trigonal CrO6RbTe [P312], external pressure of 5 GPa; HSE06; maximum local spin moment: 1.157 Bohr magnetons
rhombohedral Cr2MnSe6Ti [R3]; PBEsol; maximum local spin moment: 3.434 Bohr magnetons
monoclinic Cl6Mg2Mn [C2/m], ferromagnetic (001) planes stacked antiferromagnetically; HSE06; maximum local spin moment: 4.568 Bohr magnetons
rhombohedral GaO3Ti [R3c]; HSE06; maximum local spin moment: 0.887 Bohr magnetons
orthorhombic FeO6Sc3 [Cmc21], FM ordering; Hartree-Fock; maximum local spin moment: 4.553 Bohr magnetons
monoclinic Ca2CoO6W [P21/c], FM ordering; PBEsol; maximum local spin moment: 2.544 Bohr magnetons
orthorhombic Mg2O3V [Immm], uniaxially strained by +2% along [010]; TASK; maximum local spin moment: 2.667 Bohr magnetons
LaSm3N4 [Pm-3m]; HSE06; maximum local spin moment: 4.970 Bohr magnetons
rhombohedral AlCr3Mn2S8 [R-3m]; rMS-RPBEl; maximum local spin moment: 4.285 Bohr magnetons
C14H8Fe2N6O4S4 [P-1], at 4 GPa; LDA; maximum local spin moment: 1.567 Bohr magnetons
trigonal Li14Mn2O9 [P-3], +3% (0001) biaxial strain, out-of-plane dimension fixed; SCAN+rVV10; maximum local spin moment: 4.319 Bohr magnetons
rhombohedral Cr2HfN5Ti2 [R-3m]; HSE06 (remark: not the ground state); maximum local spin moment: 2.300 Bohr magnetons
tetragonal Ag2MnSe4Si [I-4]; PBEsol; maximum local spin moment: 4.006 Bohr magnetons
monoclinic F2H4NiO2 [C2/m]; r2SCAN+rVV10; maximum local spin moment: 1.752 Bohr magnetons; 50th-percentile optical transition energy: 14.48 eV
Co3Zn2 [P4/mmm]; r2SCAN; maximum local spin moment: 1.897 Bohr magnetons
monoclinic F2MnS6 [C2/m]; MS2; maximum local spin moment: 4.432 Bohr magnetons
ScFeO3 [P4mm]; r2SCAN+rVV10; maximum local spin moment: 3.923 Bohr magnetons; 50th-percentile optical transition energy: 5.906 eV [lab value: ScFeO3 (R3c): ordered moment = 3.71 μB (for Fe, 5 K, neutron powder diffraction)]
C10H10FeN4O10 [P-1], at 3 GPa; mTASK; maximum local spin moment: 3.782 Bohr magnetons
monoclinic Se4Ti3 [C2/m], under +2.4% shear between [010] and [001]; r2SCAN-L (remark: doubtful); maximum local spin moment: 0.552 Bohr magnetons
Ba3IrO6 [C2/m], +2.4% biaxial strain in the (010) plane; vdW-DF-cx; maximum local spin moment: 1.442 Bohr magnetons
Cr3Hf2Ta3C8 [P2/m], +4.5% uniaxial strain along [001]; PBEsol; maximum local spin moment: 1.676 Bohr magnetons; uniaxial stress (tension positive): 18.93 GPa
Re2Pt2Se5Te3 [P3m1]; r2SCAN+SOC (remark: doubtful); maximum local spin moment: 2.290 Bohr magnetons
cubic C4H12Br4FeAs [F-43m], under +1.5% shear between [001] and [110]; revPBE0; maximum local spin moment: 3.959 Bohr magnetons
rhombohedral Mg5Ni3O8 [R-3m], two-up, one-down spin sequence; PBEsol; maximum local spin moment: 1.536 Bohr magnetons; energy relative to the FM-initialized state: 17.30 meV per Ni atom
orthorhombic FePd3 [Pmmn], parallel spins; LDA (VWN); maximum local spin moment: 3.202 Bohr magnetons [lab value: FePd3 (Pm-3m): ordered moment = 3 μB (for Fe, neutron diffraction)]
monoclinic PtSe3TeV [Cm], +1% biaxial strain parallel to (100); r2SCAN+D3(BJ); maximum local spin moment: 1.379 Bohr magnetons; strain energy per atom: 1.868 meV per atom; mean in-plane normal stress in the tension-positive convention: 1.313 GPa
trigonal F6FeGaRb [P312], under +3.6% shear between [0001] and [1-100]; PBEsol+SOC; maximum local spin moment: 3.648 Bohr magnetons; magnitude of the largest atomic orbital magnetic moment: 0.024 Bohr magnetons
monoclinic CaFeN2Sr [C2/m], -2.25% [100] uniaxial strain, lateral dimensions fixed; MS2; maximum local spin moment: 2.642 Bohr magnetons
orthorhombic lithium nitridoferrate(II) [Immm]; HISS (remark: doubtful: this method may have relaxed the cell to another structure than the given one); maximum local spin moment: 2.326 Bohr magnetons
orthorhombic Ba3CuFe2O8 [Pmmm], same cell size and shape as Sr3Fe2CuO8; HSE06; maximum local spin moment: 3.726 Bohr magnetons
MnTiF6 [Fm-3m], -0.5% biaxial strain in the (111) plane; PBEsol; maximum local spin moment: 4.516 Bohr magnetons; MAE per atom (> 0 for easy axis): 0.000 meV per atom; K_MCA (> 0 for an easy axis): 0.001 MJ/m³; strain energy per atom: 0.253 meV per atom; mean in-plane normal stress in the tension-positive convention: -0.355 GPa
ilmenite NiTiO3 [R-3], +1% uniaxial strain along [0001]; HSE06; maximum local spin moment: 1.722 Bohr magnetons; strain energy per atom: 0.769 meV per atom; uniaxial stress (tension positive): 2.429 GPa [lab value: unstrained NiTiO3 (trigonal, R-3): ordered moment = 2.2 μB (for Ni, 4.2 K)]